* CdAlCl5 (I-4, No. 82): HSEsol calculated lowest direct bandgap 4.63 eV, theoretical density 3.06 g/cm3, decomposition energy (negative if stable) 67 meV/atom
* B2O3 (boron oxide) (P1, No. 1): r2SCAN0 calculated lowest direct bandgap 11.95 eV, theoretical density 3.20 g/cm3, decomposition energy (negative if stable) 16 meV/atom [observed: B2O3 (amorphous): density = 1.84 g/cm³ (glass, relative density)]
* calcium metagermanate perovskite (Pnma, No. 62): HSE06 calculated lowest direct bandgap 3.96 eV
* Ba2HfSiO6 (Fm-3m): HSE06 calculated lowest direct bandgap 5.75 eV, calculated E_gap with SO coupling 5.68 eV, theoretical density 7.76 g/cm3, decomposition energy (negative if stable) 187 meV/atom
* Te2IBr (C2/m): HSE06 calculated lowest direct bandgap 1.63 eV
* NiFeO(PO4) (C2/c, No. 15): HSE06 calculated lowest direct bandgap 3.16 eV, theoretical density 4.31 g/cm3
* BaZrV2O8 (P-3m1): HSE06 calculated lowest direct bandgap 4.55 eV
* johachidolite (CaAlB3O7): r2SCAN calculated lowest direct bandgap 5.93 eV
* SiH3Br (bromosilane) (Cmc2_1, No. 36): HSE06 calculated lowest direct bandgap 6.04 eV
* InGaO3 II: HSE06 calculated lowest direct bandgap 3.51 eV [observed: InGaO3 (β-Ga2O3 type, C2/m): band gap = 3.3 eV (approximate)]
* Pr6Ni4O13 (Amm2, No. 38): r2SCAN+U (remark: 4f levels left out) calculated lowest direct bandgap 1.67 eV
* AgB5S8 (Imm2, No. 44): HSE06 calculated lowest direct bandgap 2.38 eV
* Bi3ThO4F5 (P2_1/m, No. 11): r2SCAN calculated lowest direct bandgap 3.95 eV
* alpha-TeO2 (P41212): HSE06 calculated lowest direct bandgap 4.22 eV [observed: smallest direct gap = 3.79 eV (alpha-TeO2 (paratellurite), powder, diffuse reflectance spectroscopy)]
* Lu2Mo3O12 (lutetium molybdate) (R32, No. 155): PBE calculated lowest direct bandgap 3.92 eV
* Tl2TaF7 (P-4m2, No. 115): HSE06 calculated lowest direct bandgap 5.83 eV
* Sr2Ga2B2O5(BO3)2 (C2, No. 5): HSE06 calculated lowest direct bandgap 5.91 eV
* CrAs2O7 (P-1, No. 2): r2SCAN calculated lowest direct bandgap 0.71 eV
* NaPO3 (sodium metaphosphate) (P2_12_12_1, No. 19): HSE06 calculated lowest direct bandgap 7.03 eV, theoretical density 2.48 g/cm3 [observed: NaPO3 (amorphous): density = 2.48 g/cm³ (metaphosphate glass)]
* LuOCl (lutetium oxychloride) (Pmmn, No. 59): HSE06+D3 calculated lowest direct bandgap 6.68 eV, theoretical density 6.21 g/cm3
* CrF2 (Pbca): r2SCAN+U+rVV10 calculated lowest direct bandgap 2.19 eV
* BaPb2TeO6 (C2/m, No. 12): r2SCANh calculated lowest direct bandgap 3.38 eV, theoretical density 7.89 g/cm3, decomposition energy (negative if stable) 81 meV/atom
* Li6SrON2 (R-3m, No. 166): HSE06 calculated lowest direct bandgap 3.32 eV
* alpha-bismuth ferrite: HSE06 calculated lowest direct bandgap 3.43 eV